DFT results

NiPdPtFe (Pmmm), -3.6% equibiaxial strain in (001); LDA (VWN); electronic density of states near the Fermi level (within about 0.2 eV): 0.933 states/eV per atom; average Fermi velocity: 2.848 10⁵ m/s; spin polarization around the Fermi energy: -56.54 %; maximum spin magnetic moment on a single atom: 3.072 μ_B
AlPbGeH (P3m1), uniaxial [0001] strain of +1.5%; LDA; electronic density of states near the Fermi level (within about 0.2 eV): 0.129 states/eV per atom; total energy per atom referenced to zero strain: 0.628 meV/atom; applied uniaxial stress (σ > 0 for tension): 0.632 GPa
Mo₂Ti (I4/mmm); PW91; electronic density of states near the Fermi level (within about 0.2 eV): 0.795 states/eV per atom
InNi₂La₂ (P4/mbm), +3.38% shear, axes [100] and [001]; LDA; electronic density of states near the Fermi level (within about 0.2 eV): 0.656 states/eV per atom
B20 NiSi (P2₁3); PBE; electronic density of states near the Fermi level (within about 0.2 eV): 0.350 states/eV per atom
CdAg₃ (Pnnm); PW91; electronic density of states near the Fermi level (within about 0.2 eV): 0.270 states/eV per atom
NbTi₂Zr₂N₅ (C2/m), -1% equibiaxial strain in (001); r2SCAN; electronic density of states near the Fermi level (within about 0.2 eV): 0.376 states/eV per atom; total energy per atom referenced to zero strain: 3.786 meV/atom; mean in-plane stress σ∥ (positive = tensile): -5.430 GPa
Pt₃TeSe₅ (P3m1), +1.6% equibiaxial strain in (0001); TPSS (remark: doubtful); electronic density of states near the Fermi level (within about 0.2 eV): 0.349 states/eV per atom
SnPbSe₂Te, isolated sheet; rVV10 (remark: doubtful: the average over energy may be far from the value at the Fermi level itself, and can even change the other way); electronic density of states near the Fermi level (within about 0.2 eV): 0.479 states/eV per atom
GeSe₂ (P3̄m1); r2SCAN+rVV10; electronic density of states near the Fermi level (within about 0.2 eV): 0.130 states/eV per atom
CdPbTe₂ (P6̄m2), at a pressure of 4.5 GPa; revTPSS; electronic density of states near the Fermi level (within about 0.2 eV): 0.452 states/eV per atom
Cd₂CuMn (P4/mmm), +2.4% equibiaxial strain in (001); PBE; electronic density of states near the Fermi level (within about 0.2 eV): 0.643 states/eV per atom; spin polarization around the Fermi energy: -53.78 %; maximum spin magnetic moment on a single atom: 3.725 μ_B; mean in-plane stress σ∥ (positive = tensile): 0.486 GPa
Co₄NbTi (F4̄3m); PBE; electronic density of states near the Fermi level (within about 0.2 eV): 1.460 states/eV per atom
PtSi₂C₂Sn (Imm2); r2SCAN+SOC (remark: doubtful); electronic density of states near the Fermi level (within about 0.2 eV): 0.129 states/eV per atom
TiNbCN (R3m); PBEsol; electronic density of states near the Fermi level (within about 0.2 eV): 0.352 states/eV per atom
PtNi (I4₁/amd), in the unit cell of NiCu; LAK; electronic density of states near the Fermi level (within about 0.2 eV): 0.787 states/eV per atom; average Fermi velocity: 3.742 10⁵ m/s; spin polarization around the Fermi energy: -62.18 %; maximum spin magnetic moment on a single atom: 0.830 μ_B; vs expt.: unstrained Ni0.5Pt0.5 (alloy, Fm-3m): ordered moment = 0.28 μB (for Ni, magnetic diffuse neutron scattering)